NdH3O3 (P63/m): calculated and measured properties

Lattice constant c. Calculations give 3.662 Å with DFT-PBEsol. In the lab it is 3.739 Å (hexagonal) and 3.743 Å.

Formation energy. Calculations give -2.075 eV/atom with DFT-r2SCAN and -2.114 eV/atom with r²SCAN+rVV10. Measurements give -1403.6 kJ/mol, or -2.0782 eV/atom (formation enthalpy), -1403 kJ/mol, or -2.078 eV/atom (formation enthalpy, powder, 298.15 K, solution calorimetry) and -1413 kJ/mol, or -2.092 eV/atom (formation enthalpy, hexagonal, 298 K).

Density. Calculations give 4.84 g/cm³ with DFT-r2SCAN and 4.92 g/cm³ with r²SCAN+rVV10. In the lab it is 4.95 g/cm³ and 4920 kg/m³, or 4.92 g/cm³ (hexagonal).